DFT results

We ran r2SCAN on Hf3N2O3 (space group Cmcm) (+2.25% uniaxial strain along [001]) and found that its calculated smallest direct gap is 3.862 eV.
When MoAl (space group Cmmm) is calculated with PET-OMAD-S (machine-learned potential) (remark: without LO-TO splitting), the highest zone-center phonon frequency is 363 cm-1.
We ran r2SCAN on HfZr₂O₆ (space group C2, no. 5) (remark: doubtful: it includes the strain energy of another functional's geometry) and found that its formation energy is -3.44 eV/atom.
We ran PBE on Cu₂Cd₅ (space group P6₃/mmc, no. 194) and found that its density of states within about 0.4 eV of the Fermi level is 0.257 states/eV per atom.
We ran PBEsol+D3(BJ) on Cu₂ZnO₄ (space group I4₁/a, no. 88) ((110) biaxial strain, ε = +1%) and found that its calculated band gap is 0.00 eV.
We ran GFN1-xTB (tight binding) on Ga2PAs (space group P3m1) (-2% biaxial strain in the (10-10) plane) and found that its energy relative to the unstrained cell is 7.664 meV/atom and its mean in-plane stress, positive in tension is -2.712 GPa.
When tungstic oxide (space group P4/nmm, no. 129) is calculated with HSE06@PBE, the calculated band gap is 2.20 eV. In the lab, WO3 (phase not stated) shows a band gap of 2.7 eV (indirect, approximate).
We ran PBEsol+U on cubic BaTiO3 (space group Pm-3m) (at 4 GPa, started as I4/mcm) (remark: doubtful: it includes the strain energy of another functional's geometry) and found that its enthalpy relative to the Pm-3m structure is -0.17 meV/atom.
When ordered Mg₀.₂₅Cd₀.₅Zn₀.₂₅Te (space group Cm, no. 8) is calculated with PBEsol, the volume is 32.4 Å³/atom.
When TiTa₂Nb₂N₅ (space group C2/m, no. 12) ((001) biaxial strain, ε = +0.5%) is calculated with PBE, the lattice constant a is 9.923 Å, the lattice constant b is 4.374 Å, the lattice constant c is 6.952 Å, the density is 10.35 g/cm³, the mean distance to the nearest neighbour is 2.152 Å and the shortest distance from N to its first shell of neighbours is 2.105 Å.
When ordered Cd₀.₃₇₅Mg₀.₆₂₅S (space group P3m1, no. 156) is calculated with PET-MAD-S 1.6 (machine-learned potential) (remark: without LO-TO splitting), the highest zone-center phonon frequency is 404 cm-1.
When ordered Ga₀.₆₂₅Al₀.₃₇₅N (space group P3m1, no. 156) (uniaxial strain ε = -1% along [11̄00]) is calculated with PBEsol, the mean electron effective mass is 0.23 m_e.
When ordered Mg₀.₃₇₅Cd₀.₂₅Zn₀.₃₇₅O (space group P3m1, no. 156) (uniaxial strain ε = -3% along [11̄00]) is calculated with PBE, the lattice constant a is 3.292 Å, the lattice constant c is 22.01 Å, the density is 4.894 g/cm³, the mean distance to the nearest neighbour is 2.008 Å, the shortest distance from O to its first shell of neighbours is 1.975 Å and the longest distance from O to its first shell of neighbours is 2.229 Å.
We ran PBEsol on ordered Ta₀.₅Nb₁.₅CN (space group Pmm2, no. 25) ((001) biaxial strain, ε = +0.5%) and found that its density of states within about 0.2 eV of the Fermi level is 0.540 states/eV per atom, its energy relative to the unstrained cell is 1.165 meV/atom and its mean in-plane stress, positive in tension is 3.575 GPa.
We ran PBEsol on Nb₇Co₆ mu phase ((0001) biaxial strain, ε = +1%) and found that its volume is 14.0 Å³/atom.
When Hg6SSe5 (space group P3m1) (on the lattice of Cd6SSe5) is calculated with PBEsol (remark: doubtful), the elastic constant C44 is 10.82 GPa, the Poisson's ratio (Hill average) is 0.406, the longitudinal speed of sound in a polycrystal is 3.027 km/s, the transverse speed of sound in a polycrystal is 1.201 km/s and the elastic Debye temperature is 134.2 K.
We ran PBEsol on Na2La2Ti3O10 (space group I4/mmm) (at 2 GPa) and found that its volume is 12.1 Å³/atom. In the lab, Na2La2Ti3O10 (I4/mmm) at ambient pressure shows a volume of 12.36 Å³/atom (diffraction).
We ran PBE+D3(BJ) on FeNbTe₃ (space group P2₁/m, no. 11) (ferromagnetic order) and found that its lattice constant a is 7.328 Å, its lattice constant b is 3.425 Å, its lattice constant c is 10.03 Å, its density is 7.436 g/cm³, its mean distance to the nearest neighbour is 2.647 Å and its β of the conventional cell is 109.4 °.
When a nanosheet of LaLuGeI₂ is calculated with PBE (remark: doubtful: the gap is so narrow that the bands may be inverted), the mean electron effective mass is 0.22 m_e.
When rock-salt VC (space group Fm-3m) is calculated with r2SCAN, the formation energy is -0.59 eV/atom. As measured, it has a formation enthalpy of -100.8 kJ/mol (cubic, 298 K).
When ordered In₀.₇₅Ga₀.₂₅Te (space group P3m1, no. 156) ((0001) biaxial strain, ε = -2%) is calculated with PBE+D3(BJ), the hole mass (harmonic mean over directions) is 0.147 m_e, the energy relative to the unstrained cell is 6.159 meV/atom and the mean in-plane stress, positive in tension is -1.411 GPa.
When TaWSSe₃ (space group P3m1, no. 156) ((0001) biaxial strain, ε = +2.25%) is calculated with r2SCAN+rVV10, the density of states within about 0.2 eV of the Fermi level is 0.414 states/eV per atom.
We ran MACE-MPA-0 (machine-learned potential) on TiWO5 (space group Pmn21) and found that its bulk modulus is 146 GPa.
We ran PBE+D3(BJ) on hafnium tetrachloride (space group P2/c, no. 13) (+4.5% shear, axes [010] and [001]) and found that its energy relative to the unstrained cell is 1.924 meV/atom and its shear stress is 0.526 GPa.